We ran r2SCAN on Cs<sub>2</sub>RbV<sub>2</sub>F<sub>9</sub> (P6<sub>3</sub>/mmc) and found that its maximum local spin moment is 1.840 μB. We ran PET-MAD-S 1.6+D3(BJ) (machine-learned potential) on monoclinic indium monoselenide (C2/m) (under biaxial strain of +3.6% in the (001) plane) and found that its frequency of the lowest Γ-point optical mode (negative values denote imaginary frequencies) is 54.53 cm^-1. When SiCO4 (P2) is calculated with r2SCAN, the calculated band gap is 7.3 eV. We ran PBEsol on Ge<sub>3</sub>As<sub>4</sub> (P31c) (remark: without LO-TO splitting) and found that its highest Γ-point phonon frequency is 263 cm^-1. When MgZn2O3 (Cmc21) (Cmc21 order with 33% unlike pairs) is calculated with PBE, the calculated min. direct gap is 1.409 eV. In experiments on MgZn2O3 (alloy, P63mc), the band gap is 3.99 eV (film, optical transmission). We ran PBE on ordered PbS<sub>0.25</sub>Se<sub>0.75</sub> (P4/mmm) (uniaxially strained by -3% along [001]) and found that its uniaxial stress (+ tensile, − compressive) is -4.310 GPa. We ran MEAM (force field) on PdNi<sub>2</sub> (P6<sub>3</sub>/mmc) and found that its isotropic shear modulus μ (Hill approximation) is 54.14 GPa, its E<sub>Hill</sub> is 147.2 GPa, its elastic modulus C<sub>11</sub> is 279.8 GPa, its elastic modulus C<sub>12</sub> is 198.0 GPa, its elastic modulus C<sub>13</sub> is 59.82 GPa and its elastic modulus C<sub>33</sub> is 380.6 GPa. When Cu3AsSe4 (I-42m) (+2% biaxial strain in the (001) plane) is calculated with LDA, the average volume per atom is 21 Å^3/atom. We ran SCAN on Mo<sub>2</sub>TaN<sub>3</sub> (P-3m1) (at 1.5 gigapascals) and found that its D(E) averaged from about 0.2 eV below to about 0.2 eV above E<sub>F</sub> is 0.484 states/eV per atom. We ran PBEsol on Sr<sub>2</sub>HfSnO<sub>6</sub> (P4/mmm) (at 5 gigapascals) (remark: doubtful) and found that its harmonic mean of the directional hole effective masses is 1.276 m_0. We ran PBE on D022 niobium trialuminide (I4/mmm) (strained +2.25% in shear between [110] and [001]) and found that its D(E) averaged from about 0.2 eV below to about 0.2 eV above E<sub>F</sub> is 0.135 states/eV per atom, its elastic strain energy is 2.597 meV atom⁻¹ and its shearing stress is 2.310 GPa. We ran PBE0 on SnSi3 (P-4m2) (+3% biaxial strain in the (001) plane) and found that its calculated min. direct gap is 1.687 eV.